Computed values

[PBEsol] fluorite-type CoSi2 in Fm-3m, no. 225, (111) biaxial strain, ε = +1%: resistivity at 300 K = 9.6 μΩ cm [lab value: unstrained CoSi2 (Fm-3m): resistivity 15 μΩ cm (single crystal, 298 K, high residual resistivity from defects)]
[r2SCAN+SOC] Ag1 Cs2 F3 in Immm, no. 71: mean electron mass = 0.53 electron masses
[r²SCAN] Cs2 Ge1 P2 in Ibam, no. 72, (100) biaxial strain, ε = -1.2%: lowest optical phonon at the zone centre (negative if imaginary) = 40.25 cm⁻¹
[PBEsol] Br6 Cs1 I1 in R-3m, no. 166: elastic constant C13 = 6.05 GPa, elastic constant C33 = 29.08 GPa, elastic constant C44 = 3.43 GPa, Poisson's ratio (Hill average) = 0.308, longitudinal speed of sound in a polycrystal = 1.920 km/s, transverse speed of sound in a polycrystal = 1.012 km/s
[LDA] BaSbAsBi in Cm: highest zone-centre vibration of the computed cell = 191.2 cm⁻¹
[r2SCAN+D3(BJ)] S2 Zr1 in R-3m, no. 166 (remark: without LO-TO splitting): top optical phonon = 353 cm⁻¹ [lab value: S2 Zr1 (1T trigonal, P-3m1): highest zone-centre phonon 334 cm⁻¹ (300 K, micro-Raman spectroscopy)]
[LDA] Sc2SbAsO6 in R3m, +1.6% biaxial strain in the (10-10) plane: energy relative to the unstrained cell = 3.006 meV/atom, mean in-plane stress, positive in tension = 2.157 GPa
[MACE-MPA-0 (machine-learned potential)] In1 O3 Sb1 in R3c, no. 161: energy of formation = -1.54 eV per atom
[PBEsol] H2 K1 Pd1 Rb1 in Cmcm, no. 63 (remark: doubtful): static permittivity = 10.2
[HSE06] ordered Sr0.5Ca0.5ZnCl4 in I-4, no. 82: highest zone-centre vibration of the computed cell = 281.1 cm⁻¹, energy of mixing from SrZnCl4 and CaZnCl4 in the I41/a structure = 2.681 meV/atom
[HISS] Mg2 Ni1 Pd1 in P4/mmm, no. 123: volume = 14.8 Å³ per atom
[PET-OMat-S (machine-learned potential)] Cu2SnTe3 in Imm2, at 4.5 GPa: volume = 27.1 Å³ per atom
[r²SCAN] Bi1 F1 Te1 in P6_3mc, no. 186: density = 7.052 g/cm³, mean distance to the nearest neighbour = 2.699 Å, lattice constant a = 4.173 Å, lattice constant c = 11.10 Å, mean distance from the Te site to its 10 nearest neighbours = 3.483 Å
[PET-MAD-S 1.6 (machine-learned potential)] ordered Ba0.5Ca0.5AgZn in P-3m1, no. 164: lowest optical phonon at the zone centre (negative if imaginary) = 58.64 cm⁻¹
[DD-RSH-CAM] Cs2 Pb2 Se4 Sr1 in C2/m, no. 12, biaxially strained by -1.5% in the (001) plane, cell otherwise fixed: computed band gap = 2.06 eV
[HSE06] Al1 Cu1 Pt1 Ti1 in F-43m, no. 216: bulk modulus = 178 GPa
[LDA] C1 Mg1 N2 in R-3m, no. 166, -2% uniaxial strain parallel to [11-20]: energy relative to the unstrained cell = 1.263 meV/atom, uniaxial stress, positive in tension = -2.716 GPa
[PBEsol] As4 Cu1 Zr2 in P-4m2, no. 115, biaxially strained by +1.5% in the (001) plane, cell otherwise fixed (remark: without LO-TO splitting): top optical phonon = 232 cm⁻¹
[PBEsol] Al3 Co1 Pt2 in P4/mmm, no. 123 (remark: without LO-TO splitting): top optical phonon = 353 cm⁻¹
[r²SCAN] ordered Ba0.5Sr0.5PtGaSn2 in Amm2, no. 38: mean distance from Sr to its 17 nearest neighbours = 3.623 Å
[PET-MAD-S 1.6 (machine-learned potential)] Mg1 N2 Ta1 in I4_1/amd, no. 141: volume = 10.2 Å³ per atom
[HSE06] Ge3 O9 Si1 Sn1 in C2, no. 5: hole mass (harmonic mean over directions) = 2.518 m_e, highest zone-centre vibration of the computed cell = 969.6 cm⁻¹
[HSE06] ZrGeO4 in C2/m: computed band gap = 5.67 eV
[BEEF-vdW] Na2 O5 Sn2 in C2/m, no. 12 (remark: doubtful): hole mass (harmonic mean over directions) = 3.410 m_e